Calculated properties

With r2SCAN, we obtain for AcTiO₃ (actinium titanium oxide) in Pm-3m an average volume per atom of 12.7 Å³/atom.
Calculations on PbScTe2 in R-3m with r²SCAN+rVV10 yield an average volume per atom of 30.5 Å³/atom.
With r²SCAN+rVV10, we obtain for Cs2PtSn3 in P-62m an average volume per atom of 39.1 Å³/atom.
With r²SCAN+rVV10, we obtain for HgCd₅Te₆ (mercury cadmium telluride) in P31m an average volume per atom of 34.6 Å³/atom.
With r2SCAN, we obtain for Cu₂CdTiS₄ (copper cadmium titanium sulfide) in P-42m an average volume per atom of 21.1 Å³/atom.
Calculations on Rb₂WO(O₂)F₄ in Cmc2₁ with r²SCAN+rVV10 yield an average volume per atom of 16.7 Å³/atom.
With r²SCAN+rVV10, we obtain for Li₂ThI₆ (lithium thorium iodide) in P321 an average volume per atom of 37.0 Å³/atom.
Calculations on ordered Ca₂Ga₂AlO₇ in Cm with HSE06 yield an average volume per atom of 15.3 Å³/atom.
With HSE06+D3, we obtain for GaSCl in R3m an average volume per atom of 22.9 Å³/atom.
With r2SCAN, we obtain for strontium magnesium tantalate in P2₁/c an average volume per atom of 12.8 Å³/atom.
With r2SCAN, we obtain for Hf2TlB3 in P-6m2 an average volume per atom of 13.3 Å³/atom.
Calculations on copper manganite in I4₁/amd with r2SCAN yield an average volume per atom of 10.2 Å³/atom. Experiment gives CuMn2O4 (Fd-3m) a volume of 10.25 Å³/atom (diffraction).